DFT results

Lu2Ni2In, (100) slab, about 7 Å thick, with La for the outermost Lu by HSE => calculated E_gap 0.00 eV
Ge9C (R3m) by r²SCAN => a 7.767 Å, c-axis length 47.57 Å
Mg4Zn3 (R-3), Ag substituting for Mg (next to 8 Mg and 6 Zn), 1 in 16 by r²SCAN => ΔE_sub -0.57 eV
Y4ZrN5 (I4/m, #87) by optB88-vdW => near-Fermi-level density of states (DOS, window half-width ≈ 0.4 eV) 0.147 states/eV per atom
Ni5Al (P-62m, #189), (10-10) face, 3.7 Å film by HISS => calculated E_gap 0.00 eV
WMo7 (P4/mmm, #123), neutral Mo on the W site (Mo(W)), 32-atom cell by r2SCAN+SOC => near-Fermi-level density of states (DOS, window half-width ≈ 0.4 eV) 0.604 states/eV per atom
Cs2MnF2Cl4 (I4/mmm) by r2SCAN+rVV10 => net magnetic moment μ 0.33 Bohr magnetons per atom
Ru7Ni3 (P-6m2, #187) by mBEEF => near-Fermi-level density of states (DOS, window half-width ≈ 0.4 eV) 0.965 states/eV per atom, degree of spin polarisation around EF -25.45 %, maximum atom-resolved spin moment 0.813 μB
gamma-InSe (R3m) by HSE06@PBE => calculated minimum direct band gap 0.995 eV [lab value: smallest direct gap = 1.35 eV (rhombohedral)]
CsLaPbF6 (P3) by r²SCAN => calculated largest spacing between adjacent energy levels near the Fermi level 5.754 eV, calculated gap between the highest occupied and lowest unoccupied levels 5.754 eV
Pt7Ag2 (P-31m, #162), (0001) face, 6.9 Å film by rev-vdW-DF2 => workfunction 5.96 eV
W3Ag (Pm-3m, #221), neutral Ag on the W site (Ag(W)), 32-atom cell by OFR2 => near-Fermi-level density of states (DOS, window half-width ≈ 0.4 eV) 0.594 states/eV per atom
Cu4Al (I4/m, #87) by HSE => near-Fermi-level density of states (DOS, window half-width ≈ 0.2 eV) 0.228 states/eV per atom
Y2CuS (P21/m) by MACE-MPA-0 (machine-learned potential) => cell volume per atom 21.8 Å3/atom
KEuSiS4 (P2_1/m, #11) by HSE => near-Fermi-level density of states (DOS, window half-width ≈ 0.4 eV) 0.205 states/eV per atom, degree of spin polarisation around EF 89.16 %, maximum atom-resolved spin moment 6.340 μB
Sr2RuGa3 (P6_3/mmc, #194), neutral Ru vacancy (V(Ru)), 36-atom cell, from the pure elements by HSE (remark: doubtful: it includes the strain energy of another functional's geometry) => formation enthalpy 1.90 eV
Bi2AsTe (R-3m), (10-10) surface, 6.5 Å film by r²SCAN => surface energy per unit area 0.36 J/m^2
MgZrPd2 (P4/mmm, #123) by GGA-PBEsol => ΔEf -0.66 eV atom⁻¹
CsTiTe2 (C2/c), (001) surface, 8.8 Å film by r2SCAN+D3(BJ) => net magnetic moment μ 0.25 Bohr magnetons per atom
K3NiO2 (P4_2/mnm, #136), (100) face, 6.0 Å film by HSE => ionization energy 2.80 eV
MgAgGaSe3 (Cm), I substituting for Se (next to 1 Ag, 2 Ga and 1 Mg), 8.33% I by HSE => calculated largest spacing between adjacent energy levels near the Fermi level 1.004 eV, calculated gap between the highest occupied and lowest unoccupied levels 0.000 eV
MgIrZn2 (I4/mmm), (100) surface, 7.6 Å film by LDA (remark: doubtful: it includes the strain energy of another functional's geometry) => surface energy per unit area 2.08 J/m^2
Ti5Ru4Zn (P4/mmm), (101) surface, 9.0 Å film by r²SCAN => workfunction 3.66 eV
Mn2CoSn (F-43m) by r²SCAN => net magnetic moment μ 2.07 Bohr magnetons per atom [lab value: saturation moment per atom = 0.745 μB (polycrystal, 5 K, SQUID)]